* GaAlP2 (space group P-4m2): PBE+D3 electron effective mass 0.45 electron masses
* tetragonal Mn3Co3GaGe (space group No. 99): DFT (PBEsol) formation energy -0.08 eV per atom
* tetragonal Sr2TiSnO6 (space group No. 123): MACE-MPA-0 (machine-learned potential) volume 13.0 Å³ per atom
* trigonal YLuO3 (space group No. 156): SevenNet-0 (machine-learned potential) volume 13.3 Å³ per atom
* rhombohedral ordered Sn0.5Si0.5C (space group No. 160): PBE+D3 bulk modulus 133 GPa
* monoclinic ordered Ta0.5Nb0.5C (space group No. 12), under uniaxial strain of -1.6% in the [001] direction: r2SCAN meta-GGA lattice constant a 10.53 Å, lattice constant b 3.174 Å, lattice constant c 5.397 Å, density 11.13 g/cm³, mean distance to the nearest neighbour 2.220 Å, shortest distance from Ta to its first shell of neighbours 2.214 Å
* AuHO2, sheet, -0.75% uniaxial strain along a shortest lattice vector: DFT (PBE) lattice constant b 4.600 Å, height between the outermost atoms 1.139 Å, shortest distance from H to its first shell of neighbours 1.066 Å, longest distance from H to its first shell of neighbours 1.066 Å, transverse strain in the plane 0.274 %
* Rb2Pd3Te4 (space group Fddd), +3% uniaxial strain along [100]: DFT (PBE) lattice constant a 7.116 Å, lattice constant b 11.80 Å, lattice constant c 28.67 Å, density 5.519 g/cm³, mean distance to the nearest neighbour 2.929 Å, shortest distance from Te to its first shell of neighbours 2.649 Å
* monoclinic ordered In0.625Al0.375N (space group No. 12), (010)-plane biaxial strain: -0.5%: r2SCAN meta-GGA lattice constant a 10.89 Å, lattice constant b 6.311 Å, lattice constant c 5.404 Å, density 7.266 g/cm³, mean distance to the nearest neighbour 2.153 Å, shortest distance from N to its first shell of neighbours 2.094 Å
* tetragonal Gd2SiWO8 (space group No. 82), pressure: 8 GPa: DFT (PBEsol) largest spin moment on one atom 6.783 μB
* tetragonal BaO2, under uniaxial strain of -1% in the [100] direction: DFT (PBEsol) volume 16.0 Å³ per atom; vs observed: unstrained BaO2 (I4/mmm): volume 16.52 Å³/atom (diffraction)
* trigonal TiWN2 (space group No. 164), pressure: 15 GPa: DFT (PBEsol) (remark: doubtful) mean Fermi velocity 4.180 10⁵ m/s